{"formula": "Ba5P5I3", "sg": "C2/m", "xc": "r2SCAN+rVV10", "atomic volume [Å³ per atom]": 35.1, "measured": "volume = 35.28 Å³/atom (diffraction)"}
{"formula": "AcSeF", "sg": "P63/mmc", "xc": "r²SCAN", "atomic volume [Å³ per atom]": 23.3}
{"formula": "C16H15NO8", "sg": "P-1", "xc": "r2SCAN+rVV10", "atomic volume [Å³ per atom]": 8.7}
{"formula": "YZr5Zn6 intermetallic", "sg": "Immm", "xc": "r²SCAN", "atomic volume [Å³ per atom]": 18.9}
{"formula": "WNiRhPt3 intermetallic", "sg": "Cmcm", "xc": "r²SCAN", "atomic volume [Å³ per atom]": 14.4}
{"formula": "Tl2Mo9S11 (thallium molybdenum sulfide)", "sg": "R-3", "xc": "r²SCAN", "atomic volume [Å³ per atom]": 20.6, "measured": "volume = 20.09 Å³/atom (diffraction)"}
{"formula": "LaNi2GeAs", "sg": "P4/nmm", "xc": "r²SCAN", "atomic volume [Å³ per atom]": 16.9}
{"formula": "Ti3Cu4Sn2", "sg": "P-62m", "xc": "r²SCAN", "atomic volume [Å³ per atom]": 15.9}